Task: estimate the r²SCAN+D3(BJ) result for BiSeI (P63mc, #186) (remark: without LO-TO splitting).
Answer: highest optical phonon frequency at Γ 179 1/cm
Experimentally, BiSeI (Pnma) has a highest zone-centre phonon of 181 cm⁻¹ (film, Raman).

Q: What does HISS give for SbRuO3 (R3c, #161) (remark: doubtful: it relaxed to a cell whose proportions differ from the given one's by over 8%)?
A: The volume per atom is 12.1 Å³/atom.

Q: What does r2SCAN give for Si2CGe (R3m)?
A: The near-Fermi-level density of states (DOS, window half-width ≈ 0.2 eV) is 0.142 states/eV per atom.

Q: What does PBEsol give for Ga2In2AlN5 (R-3m, #166)?
A: The volume per atom is 10.4 Å³/atom.

Task: estimate the PET-OMat-S (machine-learned potential) result for Fe2CoMn3 (P2/m, #10) (remark: not the ground state).
Answer: G_H 99.09 GPa, Hill-averaged Young's modulus 231.5 GPa, isotropic Poisson ratio (VRH) 0.168, longitudinal sound speed in the polycrystalline material 5.403 km s⁻¹, transverse sound velocity v_t of the polycrystalline aggregate 3.413 km s⁻¹ and Debye temperature from elastic wave velocities 504.1 K

Task: estimate the PET-OMAD-S (machine-learned potential) result for Al6N5P (P31m, #157) ((0001) plane strained biaxially by -2.4%).
Answer: volume per atom 11.3 Å³/atom

Task: estimate the PET-OMAD-S (machine-learned potential) result for TaNb3Mo3Al (R3).
Answer: volume per atom 16.5 Å³/atom

Q: What does optB88-vdW give for MgHfAu4Zn2 (P4/mmm, #123)?
A: The calculated bandgap energy is 0.00 eV.

Q: What does PBEsol give for SrMgO2 (P3121, #152)?
A: The elastic stiffness coefficient c13 is 56.60 GPa, the elastic stiffness coefficient c33 is 141.8 GPa, the elastic stiffness coefficient c44 is 36.33 GPa, the isotropic Poisson ratio (VRH) is 0.315, the longitudinal sound speed in the polycrystalline material is 6.050 km s⁻¹ and the transverse sound velocity v_t of the polycrystalline aggregate is 3.144 km s⁻¹.

Q: What does RPA@PBEsol give for Ti4Cu3Hg (I4/mmm, #139) (remark: doubtful: it includes the strain energy of another functional's geometry)?
A: The formation energy per atom is -0.02 eV atom⁻¹.

Task: estimate the PBEsol result for cristobalite-type BPO4 (P = 8 GPa).
Answer: elastic stiffness coefficient c33 204.9 GPa, elastic stiffness coefficient c44 84.34 GPa, isotropic Poisson ratio (VRH) 0.194, longitudinal sound speed in the polycrystalline material 7.492 km s⁻¹, transverse sound velocity v_t of the polycrystalline aggregate 4.618 km s⁻¹ and Debye temperature from elastic wave velocities 717.8 K

Task: estimate the PBEsol result for AlPS2Se2 (C2, #5).
Answer: calculated E_g^dir 1.605 eV

Q: What does optB88-vdW give for Rb2PtF4Cl2 (I4/mmm, #139) (lattice fixed to that of Cs2PtF4Cl2)?
A: The calculated bandgap energy is 1.83 eV.

Q: What does r2SCAN give for NbRuMo4 (Cmm2, #35)?
A: The softest optical mode frequency at q = 0 (negative if unstable) is 53.75 1/cm.

Q: What does HSE06 give for BaCuInSn (R3m, #160) (remark: doubtful: it includes the strain energy of another functional's geometry)?
A: The formation energy per atom is -0.37 eV atom⁻¹.

Task: estimate the PET-OMat-S (machine-learned potential) result for Mn2C (I4/mcm, #140) (lattice fixed to that of Mn2B) (remark: without LO-TO splitting).
Answer: highest optical phonon frequency at Γ 414 1/cm

Q: What does SCAN give for Cs2NaTaTe4 (I-42m, #121)?
A: The CBM effective mass is 0.70 m_e.

Task: estimate the rSCAN result for TaZn7 (Fm-3m).
Answer: calculated bandgap energy 0.00 eV

Q: What does HISS give for NiAs-type TiSe (ε_biax = +2% in the (11-20) plane, all other strains zero)?
A: The softest optical mode frequency at q = 0 (negative if unstable) is 166.8 1/cm.

Task: estimate the r2SCAN result for AlPS3Se (P1, #1) ((001) plane strained biaxially by +1.6%).
Answer: strain energy 0.831 meV atom⁻¹ and mean in-plane stress (negative in compression) 0.352 GPa

Q: What does r2SCAN give for ZnAgIn (P4/nmm, #129) (lattice fixed to that of AuAgIn)?
A: The product of resistivity and electron mean free path along the c direction is 16.93 10⁻¹⁶ Ω m².

Q: What does SOGGA give for CdMg4S2Te3 (Cm, #8) (remark: doubtful)?
A: The direction-averaged hole mass m_h (harmonic mean) is 0.624 m_e.

Task: estimate the PET-OMAD-S+D3(BJ) (machine-learned potential) result for Na2InGaH4 (Amm2).
Answer: volume per atom 14.9 Å³/atom

Task: estimate the HSE06 result for V2In (I4/mmm, #139) (uniaxial strain ∥ [001]: +3%).
Answer: near-Fermi-level density of states (DOS, window half-width ≈ 0.2 eV) 0.429 states/eV per atom, Fermi-surface average of v_F 5.595 10⁵ m/s, strain energy 7.535 meV atom⁻¹ and longitudinal stress in uniaxial tension (+) or compression (−) 4.862 GPa

Q: What does r²SCAN+D3(BJ) give for SiTe2F5 (C2/m, #12)?
A: The ρ is 4.614 g/cm^3, the average distance from each atom to its closest neighbor is 1.929 Å, the lattice parameter b is 3.721 Å, the cell parameter along the c axis is 6.074 Å, the β (conventional cell) is 91.30 degrees and the mean bond length between the Te site and its 4 nearest neighbours is 2.855 Å.

Task: estimate the PBEsol result for InAl3P3Sb (R3m, #160).
Answer: formation energy per atom -0.32 eV atom⁻¹

Task: estimate the vdW-DF-cx result for TiPdAu (I4mm, #107) ((110) plane strained biaxially by -1.5%).
Answer: near-Fermi-level density of states (DOS, window half-width ≈ 0.2 eV) 0.500 states/eV per atom, Fermi-surface average of v_F 3.770 10⁵ m/s, strain energy 9.011 meV atom⁻¹ and mean in-plane stress (negative in compression) -6.470 GPa

Q: What does r2SCAN give for Hf3TiIn (Imm2, #44)?
A: The formation energy per atom is -0.10 eV atom⁻¹.

Q: What does rVV10 give for ZrTeS4 (P2/m, #10) (remark: without LO-TO splitting)?
A: The highest optical phonon frequency at Γ is 302 1/cm.

Task: estimate the PET-OMAD-S (machine-learned potential) result for KYS2 (R-3m, #166) ((11-20) plane strained biaxially by +1%).
Answer: strain energy 1.444 meV atom⁻¹ and mean in-plane stress (negative in compression) 0.923 GPa

Task: estimate the r²SCAN+rVV10 result for GeSb2Te4 (R3m, #160) ((0001) plane strained biaxially by -2%).
Answer: strain energy 6.843 meV atom⁻¹ and mean in-plane stress (negative in compression) -1.786 GPa

Task: estimate the r2SCAN result for Cs4Cu4Te3Se (Cm).
Answer: softest optical mode frequency at q = 0 (negative if unstable) 14.39 1/cm, relative permittivity ε_r (electronic contribution, averaged over directions) 4.239 and mean long-wavelength refractive index 2.059